Task: estimate the r2SCAN result for a substitutional As impurity (As_Ge) in germanium-I (1 in every 32 substituted).
Answer: energy of substitution 0.7 eV

Task: estimate the LDA result for the (010) NiCoFe2 surface (space group Cm) (film thickness 5.0 Å).
Answer: near-Fermi-level density of states (DOS, window half-width ≈ 0.2 eV) 1.198 states/eV per atom, DOS spin polarization near E_F -70.93 % and maximum spin magnetic moment on a single atom 2.966 μB

Q: What does PBE+D3(BJ) give for ordered InSe0.5S0.5 (space group Pm)?
A: The enthalpy of formation is -0.5 eV per atom.

Q: What does PBE give for the (0001) ReW4 surface (space group R-3m) (film thickness 9.1 Å)?
A: The E_vac − E_F is 4.1 eV.

Task: estimate the MACE-MPA-0 (machine-learned potential) result for ordered Na0.5Li0.5Ta0.5Nb0.5O3 (space group R3).
Answer: Hill shear modulus 56.49 GPa, VRH Young's modulus 142.2 GPa, elastic modulus C11 182.2 GPa, elastic modulus C12 49.22 GPa, elastic modulus C13 56.73 GPa and elastic modulus C33 195.1 GPa

Task: estimate the PBE+D3(BJ) result for BiAsF10 (space group P4/m).
Answer: bulk modulus B_0 20 GPa

Task: estimate the PBE result for a sheet of Hf3S4Se2.
Answer: calculated maximum bandgap in the neighbourhood of the Fermi energy 0.748 eV and calculated HOMO-LUMO energy gap ΔE_HL 0.748 eV

Q: What does PBEsol give for Ga replacing Zn (Ga_Zn) (site 3 of 3) in Zn5Pd5YLa (space group P3m1) (1 in every 15 substituted)?
A: The unit-cell parameter a is 5.306 Å, the unit cell dimension c is 8.553 Å, the mean dopant-site bond length (CN = 6) is 2.657 Å and the volumetric strain based on volume per atom is 0.258 %.

Task: estimate the rev-vdW-DF2 result for a free-standing 2D crystal of 3R-moly disulfide (space group R3m) (thickness 1 layer).
Answer: cleavage energy 0.5 J m⁻²

Task: estimate the PBE result for a neutral native Sn interstitial (Sn_i) in SnCdF6 (space group R-3) (32-atom host supercell, chemical potentials taken from the elemental phases).
Answer: ΔE_f 0.4 eV

Q: What does PET-MAD-S 1.6+D3(BJ) (machine-learned potential) give for a sheet of tetradymite-type Sb2SeTe2 (space group R-3m) (1 layer)?
A: The cleavage energy is 0.4 J m⁻².

Task: estimate the PBEsol result for a (110)-oriented film of AgSe (around 10 Å in thickness).
Answer: near-Fermi-level density of states (DOS, window half-width ≈ 0.2 eV) 0.907 states/eV per atom

Q: What does PBE give for the (11-20) GaInS3 surface (space group R3c) (film thickness 12.7 Å) (remark: doubtful: it includes the strain energy of another functional's geometry)?
A: The specific surface energy is 0.0 J m⁻².

Q: What does vdW-DF-cx give for Sr replacing Ba (Sr_Ba) (5-fold site) in PbAl5Ba5 (space group P-6m2) (1 in every 15 substituted) (remark: doubtful: it includes the strain energy of another functional's geometry)?
A: The energy of substitution is -0.1 eV.

Q: What does PBEsol give for ordered Ba2MgInSi1.5Ge0.5 (space group Fmm2)?
A: The average distance d_avg from Si to the 3 nearest atoms is 2.623 Å.

Task: estimate the PBEsol result for Fe replacing Zn (Fe_Zn) (site 2 of 5) in ordered Mg0.125Cd0.25Zn0.625O (space group P3m1) (1 in every 15 substituted) (remark: doubtful: the moment doesn't fit the electron count, so bands are partly filled on this k-mesh).
Answer: total magnetic moment per cell 4.903 μB and maximum spin magnetic moment on a single atom 3.429 μB

Q: What does HSEsol give for a free-standing 2D crystal of ordered GaTe0.5Se0.5 (space group P3m1) (3 ML)?
A: The calculated E_gap is 1.2 eV.
In experiments on GaTe0.5Se0.5 (alloy, monoclinic, C2/m), the band gap is 1.8 eV (nanostructure, photoluminescence).

Task: estimate the MACE-MPA-0+D3(BJ) (machine-learned potential) result for Ta2InScO8 (space group P2).
Answer: enthalpy of formation -3.0 eV per atom

Q: What does SevenNet-l3i5 (machine-learned potential) give for CrNiTe2 (space group Imm2)?
A: The Hill shear modulus is 25.84 GPa and the VRH Young's modulus is 69.46 GPa.

Task: estimate the PBEsol result for a neutral Cu vacancy in CuCrS2 (space group R3m) (28-atom cell).
Answer: total magnetic moment per cell 20 μB and maximum spin magnetic moment on a single atom 2.773 μB

Q: What does PBE+D3(BJ) give for PtSnSSe3 (space group Pm)?
A: The volume is 22 Å^3/atom.

Task: estimate the PBE result for P substituting for Se (site 2 of 7) in TiPt3SSe7 (space group Pm) (1 in 14).
Answer: near-Fermi-level density of states (DOS, window half-width ≈ 0.4 eV) 0.233 states/eV per atom

Q: What does PBE give for Al2Ga4As3NP2 (space group C2)?
A: The average electron effective mass is 0.07 m₀.

Q: What does HSE06@PBE give for NaNO2 (space group Imm2)?
A: The calculated lowest direct bandgap is 4.539 eV.
Measurements on it find an optical gap of 3.22 eV (77 K, optical absorption onset).